tetragonal perovskite strontium stannate, +3% biaxial strain in the (100) plane | DFT (r2SCAN) | lattice constant c: 8.488 Å | density: 6.115 g/cm³ | mean distance to the nearest neighbour: 2.185 Å | shortest distance from Sn to its first shell of neighbours: 2.053 Å | longest distance from Sn to its first shell of neighbours: 2.122 Å | strain normal to the (100) plane: -2.228 % [measured: unstrained SrSnO3 (perovskite, Pnma): density 6.434 g/cm³ (from unit-cell volume)]
hexagonal MoCoGe in No. 189 | MACE-MPA-0 (machine-learned potential) | energy of formation: -0.1 eV per atom
PbGe3 in Cmcm, on the lattice of SnGe3 | DFT-PBE (remark: without LO-TO splitting) | top optical phonon: 266 cm⁻¹
orthorhombic ordered PtGe0.5Si0.5 in No. 31 | DFT-PBE | energy of formation: -0.6 eV per atom
wurtzite gallium phosphide in No. 186 | PBE+D3(BJ) | volume: 21 Å³ per atom [measured: GaP (F-43m): volume 20.24 Å³/atom (diffraction)]
BaIn2P2 in P63/mmc | RPBE | lowest optical phonon at the zone centre (negative if imaginary): 29.54 cm⁻¹
famatinite-type Cu3SbSe4, +2% biaxial strain in the (001) plane | PET-OMAD-S (machine-learned potential) | energy relative to the unstrained cell: 2.938 meV/atom | mean in-plane stress, positive in tension: 1.046 GPa
trigonal ordered In0.5Sc0.5N in No. 156 | DFT (LDA) | shear modulus (Hill average): 46.50 GPa | Young's modulus (Hill average): 125.8 GPa | elastic constant C11: 232.5 GPa | elastic constant C12: 131.6 GPa | elastic constant C13: 112.5 GPa
monoclinic IrCoSi2 in No. 4, +0.5% biaxial strain in the (001) plane | DFT-PBEsol | volume: 12 Å³ per atom
orthorhombic HfPtS2Se2 in No. 44 | DFT-PBE | density: 7.136 g/cm³ | mean distance to the nearest neighbour: 2.485 Å | lattice constant a: 7.398 Å | lattice constant b: 7.534 Å | lattice constant c: 9.948 Å | mean distance from the Hf site to its 6 nearest neighbours: 2.628 Å
rhombohedral InGa4P3As2 in No. 160, -1% biaxial strain in the (10-10) plane | GFN1-xTB (tight binding) | energy relative to the unstrained cell: 1.858 meV/atom | mean in-plane stress, positive in tension: -1.293 GPa
trigonal ZnGeN2 (zinc germanium nitride) in No. 156, +2.25% biaxial strain in the (0001) plane | hybrid DFT (HSE06) | calculated band gap: 0.3 eV [measured: unstrained ZnGeN2 (orthorhombic, Pna21): band gap 3.3 eV]
orthorhombic V3ReS8 in No. 25 | PBE+D3(BJ) | density of states within about 0.4 eV of the Fermi level: 0.316 states/eV per atom | spin polarisation near the Fermi level: -16.15 % | largest spin moment on one atom: 0.566 μB
trigonal CaCd2As2 in No. 164, -1.5% biaxial strain in the (0001) plane, other dimensions held | DFT-PBE (remark: doubtful: the gap is so narrow that the bands may be inverted) | hole mass (harmonic mean over directions): 0.071 m_e
B2 IrAl in Pm-3m | DFT (LDA) (remark: doubtful) | density of states within about 0.2 eV of the Fermi level: 0.261 states/eV per atom
cubic BaSrTi2O6 (BST50) in No. 225 | PBE+U | calculated smallest direct gap: 2.142 eV [measured: BaSrTi2O6 (alloy, Pm-3m): smallest direct gap 3.96 eV (film, optical transmittance)]
monoclinic ordered In0.25Ga0.75P in No. 8 | DFT-PBEsol | shortest distance from P to its first shell of neighbours: 2.329 Å | longest distance from P to its first shell of neighbours: 2.530 Å
IrSi2 in Fm-3m, +2.4% uniaxial strain along [001] | DFT-PBEsol | lowest optical phonon at the zone centre (negative if imaginary): 266.7 cm⁻¹
BSb in F-43m | MACE-MPA-0+D3(BJ) (machine-learned potential) | bulk modulus: 140 GPa
cubic ordered Ga0.5Al0.5 in No. 221 | DFT-PBE (remark: doubtful: it includes the strain energy of another functional's geometry) | energy of formation: 0.1 eV per atom
tetragonal Mn5PtNi4 in No. 123 | DFT (LDA) | net moment: 2.1 μB per atom
monoclinic ordered W0.4Mo0.6 in No. 12, -1% uniaxial strain along [001] | EAM (force field) | volume: 16 Å³ per atom
HfO2 in Pca21 | DFT (r2SCAN) | mean electron mass: 1.88 electron masses
hcp Sc in P63/mmc, at 3 GPa | DFT-PBE | change in volume: -4.957 %
tetragonal W4BSe in No. 119 | r²SCAN+rVV10 | density of states within about 0.2 eV of the Fermi level: 0.749 states/eV per atom
trigonal ordered GaSe0.25S0.75 in No. 156, +1.5% biaxial strain in the (0001) plane, other dimensions held | DFT-PBE | calculated band gap: 1.0 eV
MnP-type WP in Pnma, +2.25% biaxial strain in the (001) plane, other dimensions held | PET-OMAD-S (machine-learned potential) | energy relative to the unstrained cell: 18.88 meV/atom | mean in-plane stress, positive in tension: 8.954 GPa
monoclinic CdCoTe2 in No. 8 | DFT-PBEsol | volume: 28 Å³ per atom
monoclinic ordered Sn0.5Si0.5O2 in No. 3, +2% biaxial strain in the (001) plane, other dimensions held | SevenNet-0 (machine-learned potential) | energy relative to the unstrained cell: 1.925 meV/atom | mean in-plane stress, positive in tension: 0.927 GPa
rhombohedral ordered AlP0.5As0.5 in No. 160 | SevenNet-l3i5+D3(BJ) (machine-learned potential) | bulk modulus: 87 GPa
monoclinic WHf3O8 in No. 12 | DFT (r2SCAN) | density of states within about 0.4 eV of the Fermi level: 0.505 states/eV per atom
orthorhombic ordered W0.5Mo0.5S3 in No. 51 | DFT-PBE | energy of formation: -0.1 eV per atom